Computed values

Compound	Space group	Case	Theory	Remark	Result	expt.
L10 FePd	-	-	DFT-PBEsol	-	net spin moment 1.6 Bohr magnetons per atom	FePd (alloy, Fm-3m): saturation moment per atom 1.685 μB (magnetic induction)
CdHg$_3$S$_2$Te$_2$	No. 160	-	MACE-MPA-0 (machine-learned potential)	-	G$_{Hill}$ 13.28 GPa; Young's modulus (Voigt–Reuss–Hill average) 35.78 GPa; elastic tensor component C$_{11}$ 61.50 GPa; elastic tensor component C$_{12}$ 29.92 GPa; elastic tensor component C$_{13}$ 24.88 GPa; elastic tensor component C$_{33}$ 68.49 GPa	-
Y$_2$Rh$_5$P$_2$	No. 123	-	WC	doubtful	density of states N(E) averaged over approximately E$_F$ ± 0.2 eV 0.475 states/eV per atom	-
Ir$_3$Ni$_5$	No. 65	-	DFT-r2SCAN	-	unit cell dimension a 7.109 Å; cell parameter along the b axis 7.359 Å; cell length c 3.667 Å; crystal density 15.06 g/cc; avg. NN distance r$_{NN}$ 2.535 Å	-
Nb4Mo	R-3m	-	DFT-r2SCAN	-	bulk modulus B 192 GPa	-
WV2S4Se2	P-6m2	-	mBEEF	-	density of states N(E) averaged over approximately E$_F$ ± 0.2 eV 0.147 states/eV per atom; spin polarization near E$_F$ 12.54 %; maximum spin magnetic moment on a single atom 1.179 μ_B	-
Ga$_4$Al$_3$As$_7$	No. 146	-	PET-MAD-S 1.6 (machine-learned potential)	-	bulk modulus B 67 GPa	-
Ca3Mg2Cu2P4	P-3m1	-	DFT-HSE06	-	calculated E$_{gap}$ 1.0 eV	-
Mg$_4$Ge$_3$Se$_5$Te$_2$	No. 160	-	DFT-PBEsol	-	conduction-band effective mass 0.23 m_0	-
Nb$_5$Cu	No. 123	-	DFT-PBEsol	-	density of states N(E) averaged over approximately E$_F$ ± 0.2 eV 0.969 states/eV per atom; G$_{Hill}$ 43.20 GPa; Young's modulus (Voigt–Reuss–Hill average) 120.1 GPa; elastic tensor component C$_{11}$ 247.0 GPa; elastic tensor component C$_{12}$ 165.7 GPa; elastic tensor component C$_{13}$ 136.3 GPa	-
C14H14I6Sn	Cc	at 3 GPa	r2SCAN+rVV10	-	conduction-band effective mass 0.28 m_0	-
Cr2Te2BrI	Pmm2	spins alternating (110) planes	rev-vdW-DF2	-	V/N 28 Å^3/atom	-
Ca$_3$GeO$_5$	No. 215	-	DFT-r2SCAN	-	harmonic mean of the directional hole effective masses 2.145 m_0	-
CaMgPb$_2$P$_4$	No. 39	-	DFT-r2SCAN	-	crystal density 4.347 g/cc; avg. NN distance r$_{NN}$ 2.584 Å; unit cell dimension a 8.776 Å; cell parameter along the b axis 8.581 Å; cell length c 12.23 Å	-
KBiSe$_2$	No. 127	-	LAK	-	density of states N(E) averaged over approximately E$_F$ ± 0.2 eV 0.515 states/eV per atom	-
ZnGaF$_5$	No. 71	uniaxial strain ∥ [100]: -1.5%	PBEsol+D3(BJ)	-	calculated E$_{gap}$ 4.2 eV	-
C$_3$H$_5$AuClN	No. 11	-	r2SCANh	-	calculated lowest direct band-gap energy E$_{dir}$ 4.659 eV	-
Ni$_2$V$_2$Si$_3$Ge	No. 99	-	RPA@r2SCAN	-	heat of formation -0.1 eV per atom	-
ScTaFeGe2	C2/m	-	DFT-PBEsol	-	calculated E$_{gap}$ 0.0 eV	-
RbSbSeTe	No. 160	-	PET-OMAD-S (machine-learned potential)	-	heat of formation -0.6 eV per atom	-
Pt$_2$NiSi$_3$	No. 160	-	r2SCAN+rVV10	-	V/N 15 Å^3/atom	-
Ca$_2$PI	No. 156	-	DFT-PBEsol	-	elastic tensor component C$_{11}$ 60.92 GPa; elastic tensor component C$_{12}$ 19.69 GPa; elastic tensor component C$_{13}$ 20.51 GPa; elastic tensor component C$_{33}$ 71.14 GPa; elastic tensor component C$_{44}$ -3.45 GPa	-
Co4Pd3Ni3	P3m1	-2% uniaxial strain along [11-20]	DFT-PBEsol	-	unit cell dimension a 2.582 Å; cell length c 20.67 Å; crystal density 10.31 g/cc; avg. NN distance r$_{NN}$ 2.452 Å; shortest Co–neighbor distance in the first coordination shell 2.401 Å; maximum first-shell Co–neighbour separation r$_{max}$ 2.615 Å	-
CdSiP$_2$ chalcopyrite	-	+1.5% biaxial (001) strain at constant perpendicular cell length	MACE-MPA-0 (machine-learned potential)	-	energy relative to the unstrained structure 5.569 meV/atom; mean biaxial stress (tension positive) 2.608 GPa	-
MnRh$_2$Ni$_6$	No. 12	-	DFT-HSE06	-	calculated E$_{gap}$ 0.0 eV	-
Mg$_2$TiSiN$_4$	No. 6	-	vdW-DF-cx	doubtful: it includes the strain energy of another functional's geometry	energy relative to the Pmn21 ordering 21.79 meV/atom	-
LiHfRhGe	No. 216	-	DFT (LDA)	-	Hill-averaged Poisson ratio 0.294; polycrystalline longitudinal sound velocity 5.085 km s⁻¹; polycrystalline shear wave velocity 2.745 km s⁻¹; Debye temperature derived from elastic moduli 376.0 K	-
Li$_2$Bi$_2$O$_2$SSe	No. 99	-	evGW0@r2SCAN	-	calculated lowest direct band-gap energy E$_{dir}$ 2.675 eV	-
C$_4$H$_5$IN$_2$O	No. 2	external pressure of 2 GPa	rVV10	-	harmonic mean of the directional hole effective masses 2.329 m_0	-
chalcopyrite ZnSiAs2	I-42d	-2.4% biaxial strain in the (110) plane	evGW0@r2SCAN	-	calculated lowest direct band-gap energy E$_{dir}$ 1.463 eV	unstrained ZnSiAs2 (chalcopyrite, I-42d): smallest direct gap 2.13 eV (300 K, A transition, pseudodirect material)
Nb$_2$VAu$_2$	No. 139	-	DFT-PBEsol	-	bulk modulus B 199 GPa	-
orthorhombic NiGe	No. 62	biaxially strained by +1% in the (001) plane	DFT-PBEsol	doubtful	energy relative to the unstrained structure 1.972 meV/atom	-